Formula	Symmetry	Case	Method	Result	experiment
chalcopyrite AgGaS2	I-42d	-1.5% uniaxial strain along [001]	DFT-HSE06	atomic volume 21.7 Å³/atom	unstrained AgGaS2 (I-42d): volume = 21.15 Å³/atom (diffraction)
ScZrAl	I4mm	-	DFT-PBEsol	C13 81.62 GPa; C33 107.0 GPa; C44 93.50 GPa; Hill-averaged Poisson ratio 0.278; longitudinal wave velocity of the polycrystalline aggregate 5.822 km/s; transverse sound velocity v_t of the polycrystalline aggregate 3.229 km/s	-
SrCaC₂O₆	R3̄	-	DFT-HSE06	ρ 3.062 g/cm3; mean nearest-neighbour distance 1.519 angstrom; cell length a 5.119 angstrom; c-axis length 17.75 angstrom; mean interatomic distance between calcium and its 6 nearest neighbouring atoms 2.356 angstrom; mean interatomic distance between strontium and its 6 nearest neighbouring atoms 2.549 angstrom	-
MgPb₂SSe₂	P3̄m1	-	DFT-PBEsol	lowest Γ-point phonon frequency excluding acoustic modes (imaginary reported as negative) 49.16 1/cm; average lattice thermal conductivity at room temperature 1.443 W/(m K); κ_ph(300 K) perpendicular to the c axis 1.364 W/(m K); c-axis lattice thermal conductivity at room temperature 1.601 W/(m K); average lattice thermal conductivity of the isotopically pure crystal at room temperature 1.448 W/(m K)	-